Computed values

Q: What does AM05 give for Ti<sub>3</sub>NbC<sub>2</sub>N<sub>2</sub> (R3m, #160)?
A: The DOS within ~0.2 eV of E<sub>F</sub> is 0.367 states/eV per atom.

Q: What does TM give for intermetallic NbNi<sub>2</sub>Cu<sub>3</sub>Al<sub>2</sub> (P3m1, #156)?
A: The DOS within ~0.2 eV of E<sub>F</sub> is 0.514 states/eV per atom.

Q: What does DFT (PBEsol) give for K<sub>3</sub>ScH<sub>2</sub>F<sub>4</sub> (C2/m, #12)?
A: The ΔH<sub>f</sub> is -2.31 eV per atom.

Q: What does DFT (PBEsol) give for CuV2O6 (P-1)?
A: The maximum spin magnetic moment on a single atom is 0.562 μB.
When it is measured, the ordered moment is 0.7 μB (triclinic, for Cu, 0 K, powder neutron diffraction with NMR extrapolation).

Q: What does DFT-LDA give for intermetallic TaNi<sub>7</sub> (Fm-3m, #225) (remark: doubtful)?
A: The maximum spin magnetic moment on a single atom is 0.000 μB.

Task: estimate the PBEsol+DMFT result for intermetallic CoAg<sub>2</sub>PdIn<sub>2</sub> (P3m1, #156).
Answer: highest long-lived on-site d-electron moment in the paramagnetic (PM) phase 1.523 μB, maximum instantaneous local moment of a d shell 1.790 μB and mass enhancement factor 5.177

Q: What does MACE-MPA-0 (machine-learned potential) give for PbPtO4 (I41md, No. 109)?
A: The lowest ω<sub>opt</sub>(Γ) (< 0 if imaginary) is -29.85 cm⁻¹.

Task: estimate the SevenNet-l3i5 (machine-learned potential) result for SrAl2ZrO6 (R32).
Answer: ΔH<sub>f</sub> -2.97 eV per atom

Q: What does r2SCAN meta-GGA give for intermetallic Ca<sub>2</sub>MgAg<sub>4</sub>Al<sub>3</sub> (P-4m2, #115) (on the lattice of Ca2MgAg4Ga3)?
A: The mean nearest-neighbour (NN) spacing is 2.743 Å and the mean radius of the first coordination shell around the aluminum site is 2.622 Å.

Task: estimate the HSE06 hybrid DFT result for ordered Ga<sub>0.8</sub>Al<sub>0.2</sub>P (I-4m2, #119) (at 4.5 GPa).
Answer: calculated E<sub>g</sub>^dir 2.205 eV and median photon energy of the optical transitions 5.582 eV

Q: What does PET-OMat-S (machine-learned potential) give for intermetallic V<sub>5</sub>Ru<sub>4</sub>Pt (P4/mmm, #123) (remark: without LO-TO splitting)?
A: The highest Γ-point phonon frequency is 209 cm⁻¹.

Q: What does DFT (PBEsol) give for intermetallic Ni<sub>3</sub>In<sub>2</sub> (P-3m1, #164)?
A: The DOS within ~0.2 eV of E<sub>F</sub> is 0.821 states/eV per atom.

Task: estimate the HSE06+D3 result for C<sub>7</sub>H<sub>5</sub>NO<sub>5</sub> (P-1, #2) (-1.5% biaxial strain in the (001) plane).
Answer: volume per atom 9.8 Å3/atom
When unstrained C7H5NO5 (P-1) is measured, the volume is 9.91 Å³/atom (120 K, diffraction).

Task: estimate the r2SCAN meta-GGA result for K6Fe2O5 (Cm).
Answer: effective mass of electrons 0.94 mₑ

Q: What does r2SCAN meta-GGA give for MgZnGeSiAs<sub>4</sub> (I-4, #82) (+2.4% uniaxial strain along [110])?
A: The volume per atom is 23.3 Å3/atom.

Task: estimate the rev-vdW-DF2 result for TiZr<sub>3</sub>S<sub>4</sub>Se<sub>4</sub> (P3m1, #156) (-1% uniaxial strain along [1-100]).
Answer: total energy per atom referenced to zero strain 0.883 meV/atom and uniaxial normal stress (compression negative) -1.099 GPa

Task: estimate the r²SCAN+D4 result for Mg<sub>2</sub>AgF<sub>5</sub> (magnesium silver fluoride) (Cmcm, #63) (+2% biaxial strain in the (001) plane).
Answer: volume per atom 12.5 Å3/atom

Q: What does N12 give for Ag<sub>2</sub>ZnSnSe<sub>3</sub>Te (Cm, #8)?
A: The arithmetic mean of the Voigt and Reuss shear moduli is 15.98 GPa, the Hill Young's modulus E<sub>H</sub> is 43.10 GPa, the Voigt-Reuss-Hill Poisson ratio ν<sub>VRH</sub> is 0.348, the longitudinal wave velocity of the polycrystalline aggregate is 3.441 km s⁻¹, the polycrystalline shear wave velocity is 1.661 km s⁻¹ and the θ<sub>D</sub> from the mean sound velocity is 184.4 K.

Task: estimate the rev-vdW-DF2 result for NbS<sub>2</sub> (niobium sulfide) (P-6m2, #187) (+4.5% shear strain between [11-20] and [1-100]).
Answer: DOS within ~0.4 eV of E<sub>F</sub> 0.702 states/eV per atom, total energy per atom referenced to zero strain 6.976 meV/atom and shear stress τ 2.623 GPa

Q: What does OFR2 give for PtAgF<sub>6</sub> (platinum silver fluoride) (R-3, #148) (started as R-3)?
A: The DOS within ~0.4 eV of E<sub>F</sub> is 0.720 states/eV per atom.

Task: estimate the OFR2 result for intermetallic Mo<sub>5</sub>Cr (C2/m, #12) (+1% uniaxial strain along [010]).
Answer: DOS within ~0.2 eV of E<sub>F</sub> 0.629 states/eV per atom

Task: estimate the DFT (PBEsol) result for GdCoGe<sub>3</sub> (gadolinium cobalt germanide) (Pmn2<sub>1</sub>, #31).
Answer: density 8.164 g/cm^3, mean nearest-neighbour (NN) spacing 2.371 Å, cell length a 5.873 Å, unit-cell parameter b 5.453 Å, c-axis length 5.513 Å and smallest separation between any cobalt atom and another atom 2.232 Å

Q: What does DFT-LDA give for CdPb<sub>4</sub>Se<sub>3</sub>Te<sub>2</sub> (Cm, #8)?
A: The hole effective mass (harmonic mean over directions) is 0.174 mₑ.

Task: estimate the LDA+SOC result for intermetallic Hf<sub>2</sub>Al (Cmcm, #63).
Answer: DOS within ~0.2 eV of E<sub>F</sub> 0.814 states/eV per atom